Simulation summary

Compound & Space group & Case & Method & Remark & Result & measured \\
\hline
Au$_3$InSnBi & #146 & neutral gold-site vacancy (V$_{Au}$), 24-atom cell, μ$_i$ = μ$_i$(pure element) & PET-OMat-S (machine-learned potential) & - & E$_f$ 0.36 eV & - \\
MnFeSi$_2$ & #123 & neutral iron-site vacancy (V$_{Fe}$), supercell size: 32 atoms & r2SCAN meta-GGA & doubtful & spin polarization near the Fermi level -40.18 %; maximum site-projected spin moment 1.039 Bohr magnetons & - \\
1T-silicon ditelluride & - & silicon-site palladium (Pd$_{Si}$), 1 out of 9 & r2SCAN+rVV10 & - & density of electronic states g(E) within roughly 0.4 eV on either side of the Fermi level 0.321 states/eV per atom & - \\
rocksaline MgMoN$_2$ & - & - & BLYP & - & computed max. energy gap near E$_F$ 0.727 eV; computed E$_{LUMO}$ − E$_{HOMO}$ 0.727 eV & - \\
GaGeSe & C2/m & - & r2SCAN+D3(BJ) & - & volume 24.1 Å³/atom & - \\
InTe & - & neutral In vacancy in a sheet, 36-atom cell & DFT-LDA & doubtful & work function φ 5.32 eV & - \\
TiIr$_2$ & #65 & - & HSE06 hybrid DFT & doubtful: it includes the strain energy of another functional's geometry & ΔE$_f$ -0.95 eV atom⁻¹ & - \\
Sr4Zn & Pm-3m & Al substituting for Zn, 1 in 8 & r2SCAN+SOC & - & ΔE$_{sub}$ 0.39 eV & - \\
TiTaNbRu$_3$ & #99 & (110) facet, 4.3 Å thick & vdW-DF2 & - & work function φ 4.15 eV & - \\
dizirconium silicide & #139 & (100) facet, 3.9 Å thick & GGA-PBEsol & - & work function φ 3.65 eV & - \\
Rh2Pd & I4/mmm & (100) surface, 5.4 Å film & BLYP & - & density of electronic states g(E) within roughly 0.2 eV on either side of the Fermi level 2.136 states/eV per atom & - \\
tetragonal Ru2Si3 & P-4c2 & - & PET-MAD-S 1.6 (machine-learned potential) & - & volume 13.8 Å³/atom & volume 13.47 Å³/atom (diffraction) \\
PtBiSe & #198 & - & HSE12s & - & density of electronic states g(E) within roughly 0.4 eV on either side of the Fermi level 0.361 states/eV per atom & - \\
ZrPtGa2 & Pnma & (001) surface, 19.7 Å film & HSE12 & - & work function φ 4.10 eV & - \\
SrNi$_4$O$_8$ & #166 & - & HISS & - & computed max. energy gap near E$_F$ 1.992 eV; computed E$_{LUMO}$ − E$_{HOMO}$ 1.992 eV; maximum site-projected spin moment 1.747 Bohr magnetons & - \\
Cu$_2$Al$_2$S$_3$Te & #5 & tellurium-site arsenic (As$_{Te}$), 1 out of 4 & r2SCAN+D3(BJ) & doubtful: the moment doesn't fit the electron count, so bands are partly filled on this k-mesh & net magnetic moment of the simulation cell (spin only) 0.894 Bohr magnetons; maximum site-projected spin moment 0.161 Bohr magnetons & - \\